{"formula": "BaCu₂SnS₄", "sg": "P3₁21, trigonal", "xc": "HSE06 hybrid DFT", "calculated direct band gap [eV]": 1.64, "calculated band gap including spin-orbit coupling [eV]": 1.63, "observed": "band gap 1.96 eV (powder), band gap 1.96 eV (powder, 295 K, diffuse reflectance)"}
{"formula": "DyClF₂", "sg": "Cmcm, orthorhombic", "xc": "HSE06 hybrid DFT", "remark": "4f levels left out", "calculated direct band gap [eV]": 6.77}
{"formula": "MgZn₄O₅", "sg": "P3m1, trigonal", "xc": "r2SCAN meta-GGA", "calculated direct band gap [eV]": 1.45, "observed": "Zn0.8Mg0.2O (alloy, Fm-3m): smallest direct gap 4.73 eV (film, abstract says band gap)"}
{"formula": "Cd₂OSe", "sg": "I4̄2d, tetragonal", "xc": "HSE06 hybrid DFT", "calculated direct band gap [eV]": 0.84, "calculated band gap including spin-orbit coupling [eV]": 0.81}